Calculated properties

crystal	symmetry	case	method	remark	result	observed
Mn₂Ni₂Au	P4/mbm, tetragonal	using the Ti₂Ni₂Au cell parameters	DFT-PBEsol	-	DOS within ~0.2 eV of EF 0.826 states/eV per atom; electron spin polarization in an energy window around EF -16.97 %; max. atomic spin moment ms 3.507 μ_B	-
LaGa	Pm3̄m, cubic	-	RPA@r2SCAN	-	formation energy per atom -0.6 eV atom⁻¹	-
LaSc3As4Se4	Pm	+2.25% biaxial strain in the (010) plane, other dimensions held	DFT-PBEsol	-	energy relative to the unstrained structure 11.35 meV/atom; average of the two in-plane principal stresses (tension taken as positive) 3.796 GPa	-
Fe6CN2	P-31m	at 5 GPa	DFT-PBEsol	-	lattice constant a 4.644 Å; cell parameter along the c axis 4.281 Å; mass per unit volume 7.788 g/cm³; mean distance to the closest neighbouring atom 1.880 Å; minimum first-shell distance around N 1.879 Å; longest N–neighbour distance in the first coordination sphere 1.879 Å	-
ZrCu₂Sn	P6₃/mmc, hexagonal	biaxially strained by -2.4% in the (0001) plane	PET-OMat-S (machine-learned potential)	-	energy relative to the unstrained structure 14.75 meV/atom; average of the two in-plane principal stresses (tension taken as positive) -5.825 GPa	-
Au₂InO₄	I4₁/a, tetragonal	-	MACE-MPA-0 (machine-learned potential)	-	polycrystalline shear modulus in the Voigt-Reuss-Hill approximation 40.01 GPa; Young's modulus E in the Hill approximation 108.0 GPa; C11 199.4 GPa; C12 103.4 GPa; C13 79.01 GPa; C33 164.3 GPa	-
Ba₂OPo	P4/nmm, tetragonal	-	DFT-PBEsol	-	average volume per atom 32 Å³ per atom	-
Tl₂SnCl₆	Fm3̄m, cubic	-	DFT-PBEsol	-	lowest Γ-point phonon frequency excluding acoustic modes (imaginary reported as negative) -26.72 cm⁻¹; ε∞ (isotropic average) 4.055; static refractive index n(0) averaged over directions 2.014; birefringence Δn (ne − no) 0.000	refractive index = 1.886 (powder, at 589 nm, grain immersion in white light)
Rb₂BaSiSe₄	I4̄2m, tetragonal	-	DFT-PBEsol	-	formation energy per atom -1.1 eV atom⁻¹	-
Pt₃S₃TeSe₂	Cm, monoclinic	-	DFT (LDA)	-	DOS within ~0.2 eV of EF 0.189 states/eV per atom	-
MnCo2Pd9	P4/mmm	-	PET-OMat-S (machine-learned potential)	-	average volume per atom 15 Å³ per atom	-
ScNiLiAl	F4̄3m, cubic	-	DFT-PBEsol	-	DOS within ~0.2 eV of EF 0.942 states/eV per atom; mean magnitude of the group velocity on the Fermi surface 2.510 10⁵ m/s; polycrystalline shear modulus in the Voigt-Reuss-Hill approximation 54.88 GPa; Young's modulus E in the Hill approximation 137.9 GPa; C11 155.8 GPa; C12 63.69 GPa	-
AgBGeO4	I-4	-	DD-RSH-CAM	-	theoretical E_gap 5.6 eV	-
In2GaAlO6	Cm	+0.5% biaxial strain in the (010) plane	DFT-r2SCAN	-	lattice constant a 12.37 Å; cell length b 3.187 Å; cell parameter along the c axis 5.978 Å; mass per unit volume 5.991 g/cm³; mean distance to the closest neighbouring atom 1.917 Å; minimum first-shell distance around O 1.777 Å	-
Ba₂SrRhSe₆	Fm3̄m, cubic	-	DFT-PBEsol	-	formation energy per atom -1.0 eV atom⁻¹	-
Cu4IrNiAl6	P4mm	-	DFT-r2SCAN	-	theoretical E_gap 0.0 eV	-
Ta₂MoS₄Se₂	P6̄m2, hexagonal	biaxially strained by +1.5% in the (0001) plane	rev-vdW-DF2	-	average volume per atom 21 Å³ per atom	-
Li₂Ga₂O₃Te	C2, monoclinic	-	DFT (LDA)	-	effective mass of electrons 0.36 m_e	-
C₁₀H₄Br₂N₄S₄	P2₁/c, monoclinic	at a pressure of 1 GPa	rVV10	-	average volume per atom 14 Å³ per atom	C10H4Br2N4S4 (P21/c) at ambient pressure: volume = 15.41 Å³/atom (296 K, diffraction)
Ti₃MoRu₃Co	P4mm, tetragonal	-	DFT-r2SCAN	doubtful	average volume per atom 14 Å³ per atom	-
AuNi₂IO₆	R3, rhombohedral	using the AgNi₂IO₆ cell parameters	DFT-HSE06	doubtful: the cells may be in different spin or electronic states, so their differences needn't come from the stated change	net magnetic moment μ 0.2 μ_B/atom	-
Ta2N	P-31m	-0.75% biaxial strain in the (0001) plane	PET-OMat-S (machine-learned potential)	-	average volume per atom 13 Å³ per atom	-
NaPbSb	P63mc	-	sX-LDA	-	theoretical E_gap 0.0 eV	-
CdHgTiSe4	I-4	-	TM	-	hole effective mass mh* harmonically averaged over directions 0.663 m_e	-
Fe2Co2Ni5	C2/m	-	DFT-r2SCAN	-	net magnetic moment μ 1.4 μ_B/atom	-
CoNiCl₆	P3̄1m, trigonal	[0001] axis strained uniaxially by +1%	r2SCAN+rVV10	-	net magnetic moment μ 0.1 μ_B/atom	-
Mg3BeZn2S6	Cm	-	PET-OMAD-S (machine-learned potential)	-	formation energy per atom -1.1 eV atom⁻¹	-
Ba2Pt3CuSn4	P-4m2	+4.5% uniaxial strain along [001]	r2SCAN+SOC	-	DOS within ~0.2 eV of EF 0.492 states/eV per atom	-
Sr₂HfSnO₆	C2/m, monoclinic	-	DFT-r2SCAN	-	effective mass of electrons 0.40 m_e	-
Pt₅Zn₃	Pbam, orthorhombic	-	DFT-HSE06	-	DOS within ~0.4 eV of EF 0.384 states/eV per atom	-
Cd₂Mg₄S₃Se₃	P3m1, trigonal	-	PET-MAD-S 1.6+D3(BJ) (machine-learned potential)	-	polycrystalline shear modulus in the Voigt-Reuss-Hill approximation 17.68 GPa; Young's modulus E in the Hill approximation 47.89 GPa; C11 79.60 GPa; C12 46.20 GPa; C13 37.67 GPa; C33 89.56 GPa	-
KNa2P	Pmmn	-	DFT-PBEsol	doubtful: the gap is so narrow that the bands may be inverted	hole effective mass mh* harmonically averaged over directions 0.225 m_e	-